{"compound": "tetragonal Cu4TiMg", "space_group": "P4/mmm, no. 123", "system": "neutral magnesium on the titanium site, vs. pure elements, 24 atoms/cell", "method": "MS1", "remark": "doubtful: it includes the strain energy of another functional's geometry", "energy of formation [eV]": 0.29}
{"compound": "NaFeP", "space_group": "P4/nmm", "method": "WC", "density of states within about 0.2 eV of the Fermi energy [states/eV per atom]": 0.409}
{"compound": "trigonal WMoBaO6", "space_group": "P312, no. 149", "method": "vdW-DF-C09", "density of states within about 0.4 eV of the Fermi energy [states/eV per atom]": 0.381, "spin polarization near EF [%]": 76.78, "largest atomic spin magnetic moment [μ_B]": 1.392}
{"compound": "tetragonal Zn2AuCu5Y8", "space_group": "I4/mmm, no. 139", "method": "PBEsol", "theoretical bandgap energy [eV]": 0.00}
{"compound": "orthorhombic Sr2BaNa3AsSb2", "space_group": "Amm2, no. 38", "method": "r²SCAN", "mh* (harmonic average over directions) [m_e]": 0.301, "mixing energy relative to Na3Ba3AsSb2 and Na3Sr3AsSb2 in the P-62m structure [meV per atom]": 1.840}
{"compound": "orthorhombic ReMo2TaSe8", "space_group": "Pmm2, no. 25", "system": "antimony substituting for molybdenum (site 2 of 2), 1 out of 4", "method": "vdW-DF-C09", "density of states within about 0.4 eV of the Fermi energy [states/eV per atom]": 0.365, "cell spin magnetic moment [μ_B]": 0.001, "largest atomic spin magnetic moment [μ_B]": 0.001}
{"compound": "orthorhombic CuCo2Y5", "space_group": "Fmmm, no. 69", "system": "neutral missing copper atom, vs. pure elements, 32 atoms/cell", "method": "PET-OMat-S (machine-learned potential)", "energy of formation [eV]": 1.20}
{"compound": "monoclinic GaCuBeSe3", "space_group": "Cm, no. 8", "method": "r²SCAN", "remark": "doubtful", "mh* (harmonic average over directions) [m_e]": 0.875}
{"compound": "hexagonal Y2RbCsSe4", "space_group": "P-6m2, no. 187", "method": "N12-SX", "theoretical bandgap energy [eV]": 2.88}
{"compound": "orthorhombic NiHfGe", "space_group": "Pnma, no. 62", "method": "r²SCAN", "a-axis lattice constant [angstrom]": 6.490, "b lattice parameter [angstrom]": 3.849, "lattice parameter c [angstrom]": 7.270, "ρ_calc [g/cm3]": 11.33, "mean nearest-neighbour distance [angstrom]": 2.505, "shortest interatomic distance [angstrom]": 2.398, "experiment": "a = 6.5, b = 3.81, c = 7.29 Å (quoted from experiment, on the paper's own axes)"}
{"compound": "VRh", "space_group": "P4/mmm", "system": "(101) surface, 8.7 Å film", "method": "WC", "density of states within about 0.2 eV of the Fermi energy [states/eV per atom]": 1.237}
{"compound": "(110) tetragonal PdY2Ca surface", "space_group": "P4/mmm, no. 123", "system": "slab thickness = 5.0 Å", "method": "HSE06", "theoretical bandgap energy [eV]": 0.00}
{"compound": "ilmenite-type TiNiO3", "method": "PBEsol+DMFT", "remark": "not the ground state", "maximum PM-phase persistent d-shell moment [μ_B]": 1.836, "largest instantaneous d-shell magnetic moment [μ_B]": 1.883}
{"compound": "(110) monoclinic Ti3Ca2O8 surface", "space_group": "C2/m, no. 12", "system": "slab thickness = 15.7 Å", "method": "HSE06", "theoretical minimum direct band gap [eV]": 4.502}
{"compound": "TiGeO4", "system": "(100) slab, thickness ≈ 9 Å, indices referred to the ordered cell, Hf substituted for the outermost Ti", "method": "HSE12s+SOC", "theoretical minimum direct band gap [eV]": 4.629}
{"compound": "W2NiP3", "space_group": "C2/m", "system": "(100) surface, 6.1 Å film", "method": "r²SCAN", "E_surf [J m-2]": 2.42}